DFT results

Formula  Symmetry  System  Theory  Remark  Result  experiment
KNaMnH₆  P4₂/mmc, no. 131  -  PET-OMat-S (machine-learned potential)  -  maximum zone-centre vibrational frequency of the computational cell 1736 1/cm; energy relative to the F-43m ordering -0.447 meV/atom  -
TiSn₂S₃Se₃  R3, no. 146  ε_[11-20] = +1%, uniaxial  rev-vdW-DF2  -  volume per atom 23.8 Å3/atom  -
full-Heusler MnCo₂Sn  -  biaxially strained by +0.5% in the (111) plane  HSEsol  -  density of states N(E) averaged over approximately EF ± 0.2 eV 0.553 states/eV per atom; spin polarization near the Fermi level -48.20 %; maximum local spin moment 3.788 μ_B  unstrained MnCo2Sn (L2_1, Fm-3m): ordered moment = 3.6 μB (for Mn)
Pb2MgSTeSe  Cm  -  r²SCAN  -  hole conductivity effective mass (directional harmonic mean) 0.265 m0; Hill-averaged shear modulus GH 21.83 GPa; isotropic Young's modulus in the Voigt–Reuss–Hill (VRH) scheme 55.09 GPa; VRH Poisson's ratio 0.262; polycrystalline P-wave velocity 3.164 km/s  -
SnGe2SeTe2  Cm  +1.5% uniaxial strain along [010]  r²SCAN  -  theoretical smallest direct gap 0.582 eV  -
SnGeO₄  I-4, no. 82  -  HSE06  -  theoretical E_gap 4.71 eV  -
Cd₃Hg₃SSe₅  P3m1, no. 156  -  HSE06  -  electron effective mass m* 0.06 m0  -
Ta₄IrCu₃  Pmmm, no. 47  +2.25% strain along [010], no Poisson relaxation  optB86b-vdW  -  theoretical E_gap 0.00 eV  -
NbZrN₂  C2/m, no. 12  -  r²SCAN  -  calculated density 7.737 g/cc; average nearest-neighbor distance 2.225 Å; lattice parameter along the a axis 13.88 Å; length of lattice vector b 3.171 Å; c 6.367 Å; β (conventional cell) 102.9 degrees  -
UAu2Si2  I4/mmm  -  GGA-PBEsol  -  lattice parameter along the a axis 4.147 Å; c 10.38 Å; calculated density 12.81 g/cc; average nearest-neighbor distance 2.552 Å  a = 4.229, c = 10.25 Å (ThCr2Si2 type, annealed at 500 C, X-ray powder diffraction)
Cu₂ZnSnS₄  I-4, no. 82  biaxially strained by +2.4% in the (110) plane  GGA-PBEsol  doubtful: the gap is so narrow that the bands may be crossed or inverted  theoretical E_gap 0.02 eV  -
Ag₆AsPTe₈  Pm, no. 6  -  PET-OMAD-S (machine-learned potential)  without LO-TO splitting  maximum zone-center phonon frequency (no LO-TO splitting) 302 1/cm  -
C₂H₆Cl₅TaTe  Cmc2₁, no. 36  external pressure of 4 GPa  MACE-MPA-0+D3(BJ) (machine-learned potential)  -  volume per atom 15.0 Å3/atom  C2H6Cl5TaTe (Cmc21) at ambient pressure: volume = 17.25 Å³/atom (100 K, diffraction)
Sc₂TaMn  Imm2, no. 44  -  GGA-PBEsol  without LO-TO splitting  maximum zone-center phonon frequency (no LO-TO splitting) 273 1/cm  -
Mg₂TiSiN₄  Pmc2₁, no. 26  -  GGA-PBEsol  -  electron effective mass m* 3.93 m0  -
HoSe  I4/mmm, no. 139  -  GAM  -  theoretical E_gap 0.00 eV  -